Simulation summary

- Hf2InC (R-3m): r2SCAN meta-GGA resistivity ρ at 300 K 12.5 μΩ cm [measured: Hf2InC (P63/mmc): resistivity = 20 μΩ cm (polycrystal, 295 K)]
- BaCaCdSe3 (Cmcm), on the lattice of BaCaCdS3: GGA-PBEsol (remark: without LO-TO splitting) highest phonon wavenumber at q = 0 (without LO–TO splitting) 253 1/cm